crystal; symmetry; system; method; remark; cell volume per atom [A^3/atom]; expt.
PtIrMoW; Pmm2, No. 25; -; PBE; -; 15.2; -
rhombohedral KO3I; -; -; SevenNet-l3i5 (machine-learned potential); -; 18.6; KO3I (P1): volume = 17.78 Å³/atom (diffraction)
wurtzite GeC; P63mc; -; PET-OMAD-S (machine-learned potential); -; 11.9; -
wurtzite gallium(III) phosphide; P6_3mc, No. 186; under uniaxial strain of -2.4% in the [0001] direction; MACE-MPA-0 (machine-learned potential); -; 20.7; unstrained GaP (F-43m): volume = 20.24 Å³/atom (diffraction)
carbon (C); R-3m, No. 166; under uniaxial strain of +1% in the [11-20] direction; GFN1-xTB (tight binding); -; 8.7; unstrained C (Fd-3m): volume = 5.67 Å³/atom (323 K, diffraction)
rutile-type tungsten dioxide; -; -; vdW-DF-cx; -; 11.1; WO2 (P21/c): volume = 11.09 Å³/atom (diffraction)
Mn3K2Si5O14; P-1, No. 2; -; PBE+U; -; 13.5; -
rubidium telluride (Rb2Te); P6_3/mmc, No. 194; -; PBEsol; -; 41.1; -
NbTa2N3; P3m1, No. 156; -; r²SCAN; -; 13.0; -
ordered In0.5GaAl0.5O3; Cm, No. 8; -; PBE; -; 11.6; -
PbSi5N8; Pm, No. 6; -; GFN1-xTB (tight binding); -; 12.3; -
SnHfPb2O6; P4/mmm, No. 123; under 5 GPa; revTPSS; -; 13.4; -
Ni6Mg4O13; Fmm2, No. 42; -; PBE+U; -; 13.4; -
inverse Heusler Mn2CoGe; F-43m; +1% uniaxial strain along [001]; PBEsol; doubtful; 11.3; -
Mg3ZnO4; P4/mmm; -1.2% uniaxial strain along [001]; vdW-DF-cx; -; 9.7; -
WTiCSi; R3m, No. 160; -; r²SCAN; -; 13.1; -
CoRhLu2C2; Pmmm, No. 47; -; PBE; -; 15.0; -
NiPdGe2; P2_1/m, No. 11; -; LDA; -; 14.2; -
CaMgO2; R-3m, No. 166; (11-20) biaxial strain, ε = -2%; CHGNet 0.3.0 (machine-learned potential); -; 11.6; -
luzonite-type Ga0.75Al0.25As; -; under 6 GPa; rSCAN; -; 21.2; -
ordered Mo0.5W0.5N; P3m1, No. 156; (10-10) biaxial strain, ε = -0.5%; PET-OMAD-S (machine-learned potential); -; 9.8; -
NiPdV2Si2; R3m, No. 160; -; PBEsol; -; 14.5; -
SnSi6Ge7; R3, No. 146; (0001) biaxial strain, ε = -0.8%; GFN1-xTB (tight binding); -; 23.4; -
Ti3Ca2BaO9; Cmmm, No. 65; under 3 GPa; LDA; -; 11.3; -
ordered ZnS0.5Se0.5; P-4m2, No. 115; -; LDA; -; 19.9; -
tantala (Ta2O5); Cmmm, No. 65; under uniaxial strain of -1% in the [010] direction; LDA; -; 13.4; unstrained Ta2O5 (Pmmm): volume = 12.73 Å³/atom (diffraction)
FeLi2Na3F8; R-3m, No. 166; -; PBE+U; -; 12.9; -
Hf2ZrAl; Pmm2; +0.8% biaxial strain in the (010) plane; PBEsol; -; 20.5; -
FePtNi2; Pmmm; -; PBEsol; -; 11.9; -
SnTiBa2O6; P4/mmm, No. 123; (001) biaxial strain, ε = -1%; CHGNet 0.3.0 (machine-learned potential); -; 13.8; -
Ti2AgScO6; I-42m, No. 121; -; optB88-vdW; -; 11.0; -
PbGe; F-43m; -; PBEsol; -; 32.0; -